* HfZr2N3 (hafnium zirconium nitride) in P-3m1, -2% biaxial strain in the (0001) plane: DFT (PBEsol) ε⊥ (normal to the (0001) plane) 1.702 %
* chalcopyrite CuInTe2, +1.5% biaxial strain in the (100) plane: SevenNet-l3i5 (machine-learned potential) V/N 31.6 Å^3/atom [expt.: unstrained CuInTe2 (I-42d): volume 29.33 Å³/atom (diffraction)]
* ordered K0.5Li0.5MnO2 in Pmm2: DFT (PBE) (remark: doubtful: it includes the strain energy of another functional's geometry) formation energy -1.77 eV per atom
* TiPtPd2Si4 (titanium platinum palladium silicide) in Pm: DFT (PBE) (remark: doubtful: it relaxed to a cell whose proportions differ from the given one's by over 8%) compression modulus 139 GPa
* β-H2CoO2, -0.8% biaxial strain in the (0001) plane: r²SCAN+rVV10 lattice parameter a 3.095 Å, c-axis length 4.543 Å, mass per unit volume 4.095 g cm⁻³, average nearest-neighbor distance 1.190 Å, minimum distance from O to its nearest neighbors 0.968 Å, maximum first-shell O–neighbour separation r_max 0.968 Å [expt.: unstrained H2CoO2 (P-3m1): a = 3.173, c = 4.64 Å (powder, X-ray diffraction); unstrained H2CoO2 (β, C6 type, P-3m1): density 3.81 g/cm³]
* PbSnO3 (lead tin oxide) in Amm2: DFT (PBE) V/N 14.4 Å^3/atom [expt.: PbSnO3 (Fd-3m): volume 15.39 Å³/atom (diffraction)]
* 6H-SiC, started as P63mc (form 2): DFT (r2SCAN) total energy with respect to the P63mc structure (form 1) -0.23 meV per atom
* Sr6SnPbO2 (strontium tin lead oxide) in P4/mmm, P4/mmm order with 67% unlike pairs: DFT (PBE) configurational energy (Fm-3m ordering taken as zero) -0.129 meV per atom
* ordered NaMg0.5Zn0.5 in P6_3/mmc: DFT (PBEsol) electronic density of states near the Fermi level (within about 0.2 eV) 0.492 states/eV per atom
* HgZnSe2 in P63mc: DFT (PBE) V/N 27.0 Å^3/atom
* YN (yttrium nitride) in P4/nmm: PET-MAD-S 1.6 (machine-learned potential) V/N 15.8 Å^3/atom [expt.: YN (Fm-3m): volume 14.50 Å³/atom (diffraction)]
* ReB4 (rhenium boride) in Immm: DFT (PBEsol) electronic density of states near the Fermi level (within about 0.2 eV) 0.210 states/eV per atom